rev-vdW-DF2 predicts that PbSnSeTe (Amm2) (+2% equibiaxial strain in (010)) has an E<sub>strained</sub> − E<sub>unstrained</sub> of 3.421 meV atom⁻¹ and a direction-averaged in-plane stress σ<sub>ip</sub> (positive for tension) of 0.972 GPa.

DFT-r2SCAN gives lithium hydride (LiH) (R3m) (-4.5% equibiaxial strain in (0001)) a volume per atom of 7.4 Å^3/atom. In experiments on unstrained LiH (Fm-3m), the volume is 8.45 Å³/atom (diffraction).

MACE-MPA-0 (machine-learned potential) gives K<sub>2</sub>InGaS<sub>4</sub> (I-4) a volume per atom of 28.4 Å^3/atom.

DFT-HSE06 gives Heusler FeCo2In (Fm-3m) a magnetization M of 1.66 μB per atom.

DFT-r2SCAN gives RuAl<sub>2</sub> (Fddd) (uniaxial strain ∥ [010]: -0.75%) a computed E<sub>gap</sub> of 0.17 eV. As measured, unstrained RuAl2 (Fddd) has a band gap of 0.3 eV (polycrystal, 95% dense, Arrhenius fit of resistivity above 500 K).

DFT-r2SCAN gives NbRuC (P3m1) (remark: doubtful) a ρ(300 K) of 91.8 uOhm cm.

r²SCAN+D3(BJ) predicts that BaSrZr<sub>2</sub>O<sub>6</sub> (R3) (remark: doubtful) has a hole effective mass (harmonic mean over directions) of 3.086 mₑ.

DFT-PBEsol predicts that K<sub>2</sub>MgGeSe<sub>3</sub>S (Cm) has an average electronic part of the relative permittivity of 5.218 and an orientationally averaged refractive index in the long-wavelength limit of 2.284.

DFT-r2SCAN predicts that RhNiP (F-43m) has an elastic constant C<sub>44</sub> of 63.48 GPa, a Poisson's ratio (Hill) of 0.362, an aggregate compressional wave velocity V<sub>P</sub> of 6.125 km s⁻¹, a polycrystalline transverse sound velocity of 2.846 km s⁻¹ and a θ<sub>D</sub> from the mean sound velocity of 407.0 K.

HISS predicts that Pb<sub>2</sub>SnSe<sub>2</sub>Te (P-3m1) (+4.5% equibiaxial strain in (10-10)) has a volume per atom of 31.7 Å^3/atom.

r²SCAN+rVV10 predicts that ZrNiCuAl (P6<sub>3</sub>mc) has a density of states within about 0.2 eV of the Fermi energy of 0.554 states/eV per atom.

DFT-r2SCAN gives La<sub>3</sub>GaIn<sub>2</sub> (P4/mmm) a volume per atom of 29.6 Å^3/atom.

DFT-PBEsol predicts that Gd<sub>3</sub>CuAg<sub>2</sub>O<sub>6</sub> (C2/m) has an average nearest-neighbor distance around Cu (CN = 2) of 1.830 angstrom and an average nearest-neighbor distance around Ag (CN = 2) of 2.008 angstrom.

DFT-r2SCAN gives In4AlN5 (Imm2) (-1.2% uniaxial strain along [010]) a cell length a of 3.424 angstrom, a lattice parameter b of 17.10 angstrom, a lattice parameter c of 4.905 angstrom, a ρ<sub>calc</sub> of 6.435 g/cm³, a mean nearest-neighbour distance of 2.047 angstrom and a min. Al–1NN distance of 1.890 angstrom.

rSCAN gives α-ditantalum carbide (P-3m1) (remark: doubtful) a mean Fermi speed of 4.509 10⁵ m/s.

DFT-HSE06 predicts that zinc-blende InP (F-43m) has a computed lowest direct bandgap of 1.389 eV. As measured, it has a band gap of 1.35 eV (cubic (-43m)).